First-principles data

Crystal  Symmetry  Theory  Result  observed
Sb2S3  R-3m  r²SCAN+rVV10  gap slope with pressure -137 meV/GPa; calculated gap slope with log volume 4.40 eV; calculated least direct gap slope with log volume 4.40 eV; hydrostatic bulk modulus 32.1 GPa  Sb2S3 (Pnma): pressure slope of the gap = -70 meV/GPa, bulk modulus = 26.9 GPa (pressure-volume equation of state)
tetragonal ordered CaMg0.5Zn0.5  P4/mmm, #123  r2SCAN  states at the Fermi level 0.69 per eV per atom  -
Y4PS3  Pm-3m  r2SCAN  electrons per atom (filled shells, Y 4d) 2.1; electrons per atom (filled shells, P 3p) 4.0; band centre from the Fermi level (filled shells, P 3p) -3.57 eV; electrons per atom (filled shells, S 3p) 4.7; band centre from the Fermi level (filled shells, S 3p) -5.49 eV  -
triclinic CuEr2O14S2Te2  P-1, #2  r2SCAN  electron mass (at 15° from the normal to the bc plane) 39 m_e  -
Mg15Zr  P-6m2  r2SCAN  unscreened plasma energy of free electrons 3.90 eV; least unscreened plasma energy over polarisations 3.23 eV; lowest plasmon 11.29 eV; plasmonic quality −ε1/ε2 at 633 nm 1.3; sunlight absorbed by an opaque piece 20 %; daylight through a 10 nm film 20 %  -
Sc3Si  P42/n  r2SCAN  log moment slope with log volume 0.94; hydrostatic bulk modulus 78.1 GPa  -
tetragonal Br10K3ORe2  I422, #97  r²SCAN+rVV10  mean Bader basin volume (K) 21.6 Å³; mean Bader basin volume (Re) 13.9 Å³; mean Bader basin volume (O) 12.4 Å³; mean Bader basin volume (Br) 36.3 Å³  -
monoclinic SSeSn  C2/m, #12  r²SCAN+rVV10  band centre from the valence band top (filled shells, S 3p) -2.29 eV  -
hexagonal Pt5Sc  P-62m, #189  r2SCAN  absorption of a small sphere in water (400 to 700 nm) 15 μm²/μm³; absorption of a small sphere in water (700 to 1350 nm) 4.3 μm²/μm³  -
orthorhombic GaNaO6Te2  Pbca, #61  r2SCAN  energy above hull 0.0 meV/atom; cohesive energy 4.06 eV/atom; density 5.44 g/cm³; formation energy with spin-orbit coupling -1.498 eV/atom  -
orthorhombic GeHgS4Sr  Ama2, #40  r²SCAN + spin-orbit coupling  valence spin splitting 0.00 meV; conduction spin splitting 0.00 meV; conduction spin splitting coefficient α 0.10 eV Å  -
trigonal NbO6TiY  P-31c, #163  r²SCAN + spin-orbit coupling  valence spin splitting 0.00 meV; valence spin splitting coefficient α 0.00 eV Å; conduction spin splitting 0.00 meV; conduction spin splitting coefficient α 0.00 eV Å  -
CsLi2YI6  P1  r²SCAN+rVV10  electrons per atom (filled shells, Cs 5p) 6.0; band centre from the valence band top (filled shells, Cs 5p) -7.25 eV; electrons per atom (filled shells, Y 4d) 1.8; electrons per atom (filled shells, I 5p) 5.5; band centre from the valence band top (filled shells, I 5p) -1.27 eV  -
trigonal C2In2NbTi3  P3m1, #156  r2SCAN  calculated band gap 0.00 eV  -
tetragonal HfP2Pd7  I4/mmm, #139  r2SCAN  plasma frequency 3.81 eV; rms Fermi velocity 4.89 ×10⁵ m/s; resistivity times mean free path 17.6 ×10⁻¹⁶ Ω m²; lowest plasma frequency 2.87 eV; highest plasma frequency 4.20 eV; resistivity times mean free path along best axis 14.1 ×10⁻¹⁶ Ω m²  -
rhombohedral CeK4Pr3S8  R-3m, #166  r²SCAN+rVV10  electron density of states mass 1.0 m_e; effective density of conduction states at 300 K 2.5e+19 per cm³; distance to the next conduction band of its spin 0.00 eV; distance to the conduction bottom of the other spin 0.03 eV; hole density of states mass 16 m_e; effective density of valence states at 300 K 1.7e+21 per cm³  -
orthorhombic PtRhSr2  Amm2, #38  r2SCAN  energy of formation -0.53 eV per atom  -
tetragonal Ge2OSr2Y2  I4/mmm, #139  r2SCAN  states at the Fermi level 0.086 per eV per atom  -
orthorhombic Ag5La6Sb  Immm, #71  r2SCAN  resistivity times mean free path along worst axis 26.5 ×10⁻¹⁶ Ω m²; spin polarisation of current -7 %  -
monoclinic FN3O2S  Cc, #9  r²SCAN+rVV10  electron density of states mass 16 m_e; effective density of conduction states at 300 K 1.5e+21 per cm³; distance to the next conduction band 0.00 eV; hole mass 10 m_e; hole density of states mass 11 m_e; effective density of valence states at 300 K 9.1e+20 per cm³  -
Zr4AuZn  P4/mmm  r2SCAN  nearest neighbours (Zr–Zn) 2.91 Å; nearest neighbours (Zr–Au) 2.99 Å  -
tetragonal Ti5Zn3  P4/mmm, #123  r2SCAN  reflectance (450 nm) 54 %; reflectance (550 nm) 55 %; reflectance (633 nm) 60 %; reflectance (650 nm) 60 %  -
orthorhombic FeNi  Pmma, #51  r2SCAN  mean Bader basin volume (Fe) 10.7 Å³; mean Bader basin volume (Ni) 11.8 Å³  -
Ca3AgGa2  Cmmm  r2SCAN  permittivity at 633 nm (ε1) -7.1; permittivity at 633 nm (ε2) 8.5  -